Calculated properties

We ran r²SCAN + spin-orbit coupling on MnRh2Cu in P4/mmm and found that its magneto-crystalline anisotropy energy density K_MCA is -0.75 MJ/m³ and its magnetocrystalline energy is -0.25 meV per magnetic atom. We ran r²SCAN + spin-orbit coupling on SrCoPdGe2 (strontium cobalt palladium germanide) in #119 and found that its orbital magnetic moment of cobalt with spins along c is 0.071 μB. We ran r2SCAN on PdPtAuIn intermetallic in #47 and found that its spectral extent of optical hyperbolicity is 0.00 eV. We ran HSE06 + spin-orbit coupling on positive charge carriers (holes) in stannic sulfide in #166 and found that its 600 K Seebeck coefficient when doped to 1e+18 carriers per cubic centimeter is 797 μV/K, its 600 K Seebeck coefficient when doped to 1e+19 carriers per cubic centimeter is 599 μV/K, its 600 K Seebeck coefficient when doped to 1e+20 carriers per cubic centimeter is 401 μV/K and its 600 K Seebeck coefficient when doped to 1e+21 carriers per cubic centimeter is 207 μV/K. We ran r2SCAN on TaNiIrZn intermetallic in #119 and found that its electric field gradient Vzz at Ir is -12.0 ×10²¹ V/m², its electric field gradient asymmetry η at the iridium nucleus is 0.00, its Ir quadrupolar coupling constant CQ (absolute value) is 236 MHz and its highest NQR transition frequency for Ir is 118 MHz. We ran r2SCAN on bixbyite dysprosium(III) oxide (at 300 K) and found that its median mean free path Λ of thermal energy carriers is 150 nm, its median speed of heat-carrying phonons is 2.6 km/s and its median relaxation time of heat-carrying phonons is 49 ps. We ran r²SCAN + spin-orbit coupling on HfCo4Ge2 (hafnium cobalt germanide) in #136 and found that its orbital magnetic moment of hafnium with spins along c is 0.015 μB and its Hf orbital moment for magnetization along the a axis is -0.001 μB. When lithium iodide in #225 is calculated with BEEF-vdW (remark: without LO-TO splitting), the highest Γ-point phonon frequency is 108 cm^-1. When LiI (Fm-3m) is measured, the highest zone-centre phonon is 144 cm⁻¹ (film, far-infrared transmission). When the 197Au Mössbauer effect in HfRhPtAu intermetallic in #119 is calculated with r2SCAN, the Au quadrupole splitting is -2.21 mm/s, the electric field gradient Vzz at Au is -20.9 ×10²¹ V/m² and the electric field gradient asymmetry η at the gold nucleus is 0.00. When ordered Zr0.5Ti0.5O2 in #18 is calculated with r2SCAN, the conduction-band polaron mass is 22 m₀. When electrons as charge carriers in lanthanum ditelluride in #28 is calculated with r²SCAN + spin-orbit coupling (remark: The undoped crystal's own electrons and holes change the coefficient by 10 μV/K or more up to 10²⁰ per cm³ at 300 K, up to 10²⁰ at 600 K and up to 10²¹ at 900 K, and the second set's often at heavier doping and lower temperature too. Those values, of which some even have their sign reversed, hang on the overlap, and on giving electrons and holes the same relaxation time. r2SCAN can close a real gap. HSE06 gives these bands no gap), the max. power factor/τ (T = 300 K) is 12 ×10¹⁰ W/(m K² s). When the 193Ir Mössbauer spectrum of NiIr2Zn5 in I4/mmm is calculated with r2SCAN, the Ir quadrupole splitting is 1.29 mm/s, the electric field gradient Vzz at Ir is 8.36 ×10²¹ V/m² and the electric field gradient asymmetry η at the iridium nucleus is 0.02.